Q: What does GGA-PBE give for TaMo3N4 (space group R-3m) (under an applied pressure of 6 GPa)?
A: The volume is 10.2 Å³ per atom.

Task: estimate the MS2 result for a two-dimensional crystal of TiSSe (remark: doubtful).
Answer: work function 5.40 eV

Task: estimate the PBE+D3(BJ) result for AlB2P3 (space group P-3m1).
Answer: volume 15.0 Å³ per atom

Q: What does MACE-MPA-0+D3(BJ) (machine-learned potential) give for MgAl2S2Se2 (space group R-3m) ((0001)-plane biaxial strain: -2.4%)?
A: The lowest optical phonon at the zone centre (negative if imaginary) is 44.55 cm⁻¹.

Q: What does LDA give for Al2CS (space group R3m) (+2% [11-20] uniaxial strain)?
A: The lattice constant c is 17.82 Å, the density is 2.687 g/cm³, the mean distance to the nearest neighbour is 2.020 Å, the shortest distance from C to its first shell of neighbours is 1.891 Å, the longest distance from C to its first shell of neighbours is 2.019 Å and the mean transverse strain is -0.472 %.

Task: estimate the MACE-MPA-0 (machine-learned potential) result for Ni8CAs (space group P4/mmm).
Answer: volume 13.0 Å³ per atom

Q: What does LDA give for rock salt YSe (space group Fm-3m) ((001)-plane biaxial strain: -2.4%)?
A: The volume is 21.4 Å³ per atom.
Measurements on unstrained YSe (Fm-3m) find a volume of 23.76 Å³/atom (diffraction).

Q: What does GGA-PBE give for B2PSb (space group P3m1)?
A: The density is 4.834 g/cm³, the mean distance to the nearest neighbour is 2.048 Å, the lattice constant a is 3.464 Å, the lattice constant c is 5.764 Å and the mean distance from the B site to its 4 nearest neighbours is 2.138 Å.

Q: What does GGA-PBEsol give for 33R-SiC (space group R3m)?
A: The formation energy is -0.28 eV per atom.
In the lab, SiC (phase not stated) shows a formation enthalpy of -62.76 kJ/mol (298 K).

Task: estimate the GGA-PBEsol result for NaLiTa2O6 (space group R32).
Answer: calculated band gap 3.01 eV

Q: What does GGA-PBE give for WVSeTe3 (space group P3m1)?
A: The density of states within about 0.2 eV of the Fermi level is 0.291 states/eV per atom, the spin polarisation near the Fermi level is -44.14 % and the largest spin moment on one atom is 0.827 μB.

Task: estimate the GGA-PBE result for Ga2Al5P2As5 (space group R3m) (-1.5% [1-100] uniaxial strain).
Answer: electron effective mass 0.39 electron masses